Simulation summary

[HSE06] ZrSSe (P-3m1): calculated minimum vertical band gap = 1.505 eV
[SevenNet-0 (machine-learned potential)] TiSiO4 (Cmcm): E − E(F4̄3m) = 128.7 meV atom⁻¹
[PBE] Co5Rh (Pmm2): min. optical phonon freq. at Γ (imag. as negative) = 72.48 cm-1
[MACE-MPA-0 (machine-learned potential)] Ru₂CeSi₂ (I4/mmm, tetragonal), (100) biaxial strain, ε = -2%: volume = 17 Å³ per atom [experiment: unstrained Ru2CeSi2 (I4/mmm): volume = 17.15 Å³/atom (diffraction)]
[PBE] BaCdOSe (Cmcm): formation enthalpy = -1.5 eV per atom
[PBE] delafossite AlAgO₂ (R3̄m, rhombohedral): static k value = 11
[PBE] VNBr (Cmmm): ρ = 5.241 g cm⁻³, nearest-neighbor distance averaged over all atoms = 2.124 Å, cell length a = 6.374 Å, b-axis lattice constant = 9.381 Å, lattice constant c = 3.070 Å, average distance from the V site to the atoms in its nearest-neighbour shell = 1.969 Å
[PBE] La2Mn10Ni (I4/mmm): cell length a = 4.034 Å, lattice constant c = 25.64 Å
[PBEsol] Ni₂Pt₂Fe (Imm2, orthorhombic): ρ = 14.77 g cm⁻³, nearest-neighbor distance averaged over all atoms = 2.466 Å, cell length a = 2.647 Å, b-axis lattice constant = 3.606 Å, lattice constant c = 13.27 Å, average Fe-site bond length (12 nearest neighbors) = 2.599 Å
[LDA] Cu₂S (I4₁/amd, tetragonal), (001) biaxial strain, ε = +2.25%: DOS near EF (about ±0.2 eV) = 0.062 states/eV per atom
[WC] MoNbCN (R3m, rhombohedral), (0001) biaxial strain, ε = -3%: volume = 10 Å³ per atom
[PBE+D3(BJ)] HgCdI₄ (C2/m, monoclinic): formation enthalpy = -0.7 eV per atom
[r²SCAN] ZnAsS (Pnma, orthorhombic): volume = 23 Å³ per atom
[PET-OMAD-S (machine-learned potential)] cubic Na3Sb (Fm-3m): volume = 26 Å³ per atom [experiment: Na3Sb (P63/mmc): volume = 29.48 Å³/atom (diffraction)]
[r²SCAN] Re₂CoNa₂O₈ (P1̄, triclinic): calculated band gap on the k-point mesh, which may exceed the true gap (0 if below 0.1 eV) = 0.00 eV
[r²SCAN] Al₃Ta₂ (P4/m, tetragonal): formation enthalpy = -0.3 eV per atom [experiment: Al3Ta2 (phase not stated): formation enthalpy = -94.6 kJ/mol, or -0.196 eV/atom (298 K, Knudsen effusion mass spectrometry)]
[SevenNet-l3i5 (machine-learned potential)] MgZn7S8 (Pm): G_Hill = 27.28 GPa, Young's modulus E in the Hill approximation = 71.94 GPa
[LDA] CuMnSSe, atomically thin sheet (remark: not the ground state): DOS near EF (about ±0.2 eV) = 0.535 states/eV per atom, near-EF spin polarization = 99.57 %, largest atomic spin magnetic moment = 3.888 μB
[MS2] CuAuSb₂ (P3̄m1, trigonal): calculated electronic band gap = 0.0 eV
[PBE] PbGa₂GeI₂, atomically thin sheet: formation enthalpy = -0.2 eV per atom
[PBEsol] orthorhombic Ba₂SiO₄, at a pressure of 6 GPa: calculated electronic band gap = 5.0 eV
[LDA] SnGeO4 (Cmmm), +3% uniaxial strain along [001], other dimensions held: calculated minimum vertical band gap = 0.768 eV
[HSE06@PBE] high quartz (SiO₂): calculated minimum vertical band gap = 7.728 eV [experiment: SiO2 (P42/mnm): optical gap = 8.75 eV (single crystal, 290 K, optical absorption threshold)]
[PW91] beta-WB (Cmcm, orthorhombic), uniaxial strain ε = +1.5% along [001]: DOS near EF (about ±0.2 eV) = 0.394 states/eV per atom, mean magnitude of the group velocity on the Fermi surface = 6.656 10⁵ m/s
[r²SCAN+D3(BJ)] Mo₄Se₃S₅ (Cm, monoclinic), (100) biaxial strain, ε = -1.2%: longest Mo bond length in the first coordination shell = 2.522 Å, strain perpendicular to the (100) plane = 0.500 %
[MACE-MPA-0 (machine-learned potential)] SnGeSi₂O₈ (Pmmm, orthorhombic) (remark: without LO-TO splitting): top zone-centre optical mode = 883 cm-1
[RPBE] Zr₂NCl (P6̄m2, hexagonal), (0001) biaxial strain, ε = +2.4%: DOS near EF (about ±0.2 eV) = 0.444 states/eV per atom, mean magnitude of the group velocity on the Fermi surface = 3.545 10⁵ m/s
[PBE] Mg₂CdAs₂ (P3̄m1, trigonal): min. optical phonon freq. at Γ (imag. as negative) = 51.68 cm-1
[r²SCAN] GaIn₂Sb₂As (Imm2, orthorhombic): min. optical phonon freq. at Γ (imag. as negative) = 40.31 cm-1
[PBEsol] FePd (R-3m), spins alternating (0001) planes: DOS near EF (about ±0.4 eV) = 1.082 states/eV per atom, largest atomic spin magnetic moment = 2.819 μB, ΔE relative to the FM-initialized calculation = 25.89 meV per Fe atom [experiment: FePd (CuAuI type, P4/mmm): ordered moment = 2.85 μB (for Fe)]
[r²SCAN] TiMoVN3 (Imm2), at 6 GPa: DOS near EF (about ±0.2 eV) = 0.599 states/eV per atom
[r²SCAN] cubic HfSrO₃: Poisson's ratio (Voigt–Reuss–Hill average) = 0.247, polycrystalline longitudinal sound velocity = 6.582 km/s, isotropic aggregate VS = 3.817 km/s, θD from the mean sound velocity = 525.3 K [experiment: HfSrO3 (orthorhombic perovskite, Pnma): longitudinal speed of sound = 6118 m/s (ceramic, 298 K, 91% dense, ultrasonic pulse-echo), transverse speed of sound = 3531 m/s (ceramic, 298 K, 91% dense, ultrasonic pulse-echo), Debye temperature = 490 K (ceramic, from elastic constants, 91% dense, ultrasonic pulse-echo)]